Simulation summary

When a Pb dopant on a Tl site (next to 2 At and 4 Br) in orthorhombic Tl4Br3At (Cmmm) (1 in every 16 substituted) is calculated with DFT-r2SCAN, the a is 9.700 angstrom, the lattice parameter b is 13.60 angstrom, the length of lattice vector c is 4.754 angstrom, the average bond length at the dopant site (6 nearest neighbors) is 3.187 angstrom and the relative change in volume per atom is -0.802 %.

We ran DFT-r2SCAN on a Pd dopant on an Ir site in tetragonal ScIr2In (P4/mmm) (1 in every 16 substituted) and found that its a is 4.331 angstrom, its length of lattice vector c is 3.533 angstrom, its average bond length at the dopant site (12 nearest neighbors) is 2.897 angstrom and its relative change in volume per atom is 0.350 %.

When orthorhombic Lu3Ru2Ge3 (Cmcm) is calculated with DFT-r2SCAN, the a is 4.200 angstrom, the lattice parameter b is 10.58 angstrom, the length of lattice vector c is 13.64 angstrom, the density is 10.36 g/cm^3, the mean distance to the closest neighbouring atom is 2.632 angstrom and the shortest nearest-neighbor distance is 2.413 angstrom. In experiments on Lu3Ru2Ge3 (Cmcm), a = 4.205, b = 10.561, c = 13.639 Å (single crystal, single-crystal X-ray diffraction, on the paper's own axes).

When Au substituting for Pd (12-fold site) in YPd5Si (P4/mmm) (1 in 20) is calculated with DFT-r2SCAN, the a is 4.032 angstrom, the length of lattice vector c is 7.066 angstrom, the average bond length at the dopant site (12 nearest neighbors) is 2.915 angstrom and the relative change in volume per atom is 0.616 %.

We ran DFT-HSE06 on monoclinic KRhSe2 (C2/m) and found that its a is 3.816 angstrom, its length of lattice vector c is 7.281 angstrom, its density is 5.425 g/cm^3, its mean distance to the closest neighbouring atom is 2.706 angstrom and its average nearest-neighbor distance around Se (CN = 3) is 2.517 angstrom.

When a Zr dopant on a Ti site in tetragonal ordered Hf0.5Ti0.5CuGe2 (P4mm) (1 in every 4 substituted) is calculated with DFT-r2SCAN, the a is 3.737 angstrom, the length of lattice vector c is 9.004 angstrom, the average bond length at the dopant site (12 nearest neighbors) is 2.868 angstrom and the relative change in volume per atom is 1.386 %.

When a K dopant on a Cs site in hexagonal Cs2AgAuTe2 (P-6m2) (1 in every 8 substituted) is calculated with DFT-r2SCAN, the a is 4.790 angstrom, the length of lattice vector c is 11.11 angstrom, the average bond length at the dopant site (12 nearest neighbors) is 3.877 angstrom and the relative change in volume per atom is -1.498 %.

When Se substituting for S (site 2 of 3) in wurtzite-stannite Cu2ZnGeS4 (Pmn21) (1 in 16) is calculated with DFT-HSE06, the a is 7.479 angstrom, the lattice parameter b is 6.563 angstrom, the length of lattice vector c is 6.233 angstrom, the average bond length at the dopant site (4 nearest neighbors) is 2.405 angstrom and the relative change in volume per atom is 0.989 %.

When an In dopant on a Ni site (4-fold site) in orthorhombic Ni2VS4 (Imma) (1 in every 8 substituted) is calculated with DFT-PBEsol, the a is 6.496 angstrom, the lattice parameter b is 6.883 angstrom, the length of lattice vector c is 9.824 angstrom, the average bond length at the dopant site (4 nearest neighbors) is 2.427 angstrom and the relative change in volume per atom is 4.919 %.

We ran DFT-r2SCAN on tetragonal CuInCl4 (I-4) (remark: doubtful: two programs disagree under PBEsol) and found that its a is 5.428 angstrom.

When Bi substituting for Mn (next to 6 Te and 1 Ti) in Mn2TiCrTe6 (R3) (1 in 8) is calculated with DFT-PBEsol, the a is 6.883 angstrom, the length of lattice vector c is 17.80 angstrom, the average bond length at the dopant site (7 nearest neighbors) is 3.054 angstrom and the relative change in volume per atom is 4.880 %.

We ran DFT-r2SCAN on Ta2MoOs (Fm-3m) and found that its a is 6.383 angstrom, its density is 16.55 g/cm^3, its mean distance to the closest neighbouring atom is 2.764 angstrom and its average nearest-neighbor distance around Ta (CN = 8) is 2.764 angstrom.

When Co on a lattice site in cubic chromium (Im-3m) (1 in every 32 substituted) is calculated with DFT-r2SCAN (remark: doubtful), the a is 2.955 angstrom, the average bond length at the dopant site (8 nearest neighbors) is 2.553 angstrom and the relative change in volume per atom is 14.00 %.

We ran DFT-HSE06 on C substituting for N (4-fold site) in LaTaN2O (P21/m) (1 in 12) and found that its a is 5.878 angstrom, its lattice parameter b is 3.925 angstrom, its length of lattice vector c is 8.130 angstrom, its ⟨dNN⟩ at the dopant site is 2.046 angstrom and its relative change in volume per atom is 0.389 %.

We ran DFT-r2SCAN on tetragonal Y4NbN5 (I4) and found that its a is 7.523 angstrom, its length of lattice vector c is 4.825 angstrom, its density is 6.306 g/cm^3, its mean distance to the closest neighbouring atom is 2.271 angstrom and its shortest nearest-neighbor distance is 2.107 angstrom.

When N substituting for O (site 2 of 3) in ZrMoO5 (C2/c) (5% N) is calculated with DFT-r2SCAN, the a is 8.283 angstrom, the lattice parameter b is 8.067 angstrom, the length of lattice vector c is 7.950 angstrom, the ⟨dNN⟩ at the dopant site is 1.743 angstrom and the relative change in volume per atom is 0.100 %.